First-principles data

Y4SiSe2 [Cmcm] by r2SCAN+rVV10 -> average volume of yttrium atoms by Bader partitioning 18.8 Å³, average volume of silicon atoms by Bader partitioning 38.8 Å³, average volume of selenium atoms by Bader partitioning 31.4 Å³
CaHfNa₂S₄ [No. 10] by r2SCAN -> electric field gradient V_zz at Ca 1.25 ×10²¹ V/m², electric field gradient asymmetry η at the calcium nucleus 0.70, unsigned quadrupole coupling constant (QCC) of Ca 1.24 MHz, highest ν_NQR(Ca) 0.251 MHz, electric field gradient V_zz at Hf -18.0 ×10²¹ V/m², electric field gradient asymmetry η at the hafnium nucleus 0.27
B2 CeTe by r2SCAN+rVV10 -> Drude plasma frequency 2.56 eV, √⟨v_F²⟩ 3.46 ×10⁵ m/s, product of electrical resistivity ρ and carrier mean free path λ 28.7 ×10⁻¹⁶ Ω m², transport spin polarisation 24 %
La₃PdSi₃ [No. 44] by r2SCAN (remark: metallic, and in good metals electrons carry most of the heat) -> B/G 2.31, longitudinal speed of sound 4.41 km/s, transverse speed of sound 2.31 km/s, Debye velocity 2.58 km/s, θ_D 265 K, minimum lattice thermal conductivity 0.60 W/m·K
BiIn₃Mg₄ [No. 51] by r2SCAN -> interband contribution to ε_2 at 3 eV 8.2, interband contribution to ε_2 at 5 eV 1.7
GeSe [No. 166] by r2SCAN+rVV10 -> ∂E_g/∂p -223 meV/GPa, computed V(dE_g/dV) 5.08 eV, computed a_V (lowest direct gap) 3.75 eV, bulk modulus under hydrostatic loading 22.8 GPa; vs expt.: GeSe (Pnma): bulk modulus = 37.9 GPa
CdGaICl4 [C2/m] by r2SCAN+rVV10 -> occupied I 5p band centre relative to the VBM -1.26 eV, Cl 3p electron count per atom (filled states) 5.4, occupied Cl 3p band centre relative to the VBM -2.13 eV
Pd₅Pt₂Zn [No. 55] by r2SCAN -> unscreened plasma energy of the conduction electrons 4.51 eV, minimum Drude plasma frequency over polarization directions 4.22 eV, plasmonic figure of merit −ε′/ε″ at 633 nm 0.82, solar absorptance at zero transmittance 26 %, daylight transmission at 10 nm thickness 22 %, width of the hyperbolic region 0.00 eV
BaBiP [No. 63] by r2SCAN+rVV10 -> D_calc 6.56 g/cm³
monoclinic LiO₂Y by HSE06 -> computed electronic band gap 5.80 eV
CoMgNi₄O₈ [No. 2] by r2SCAN+U -> effective mass of holes at 18° to the b-axis 1.0 m₀, hole band mass in a direction inclined at 14° to [100] 2.9 m₀, effective mass of holes at 9° to the ab-plane normal 4.9 m₀
AgBr₈Rb₄Tl₃ [No. 166] by r2SCAN+rVV10 -> average volume of rubidium atoms by Bader partitioning 29.2 Å³, average volume of thallium atoms by Bader partitioning 33.0 Å³, average volume of silver atoms by Bader partitioning 23.2 Å³, average volume of bromine atoms by Bader partitioning 41.9 Å³